## VO₄B (space group P3m1)
PBE results
magnetic moment: 0.00 μB/atom

## MoMnTeO₆ (space group P2₁2₁2)
derived from a Pourbaix diagram (r2SCAN+rVV10, with tabulated energies of ions and oxides) results
highest energy above the Pourbaix hull per Mn atom at pH 0 for potentials from 1.23 to 1.8 V: 4.51 eV

## URb₂S₄ (space group I4/mmm)
r2SCAN+rVV10 results
ΔEf: -1.48 eV/atom

## KZn3InO5 (space group R3m)
HSE06 results
calculated bandgap: 2.85 eV

## Ga₂Co₂Ge (space group P4̄c2)
PBE results
calculated bandgap: 0.00 eV

## WVLiCl₆ (space group R3)
r2SCAN+U results
V/N: 21.5 Å³ per atom

## LaNaTe₄ (space group P4/nbm)
r2SCAN+rVV10 results
remark: the crystal is unstable
−ΔE_rxn for O₂ uptake: 7.31 eV per molecule

## CoNaS₂ (space group C2/c)
HSE06 results
calculated bandgap: 1.71 eV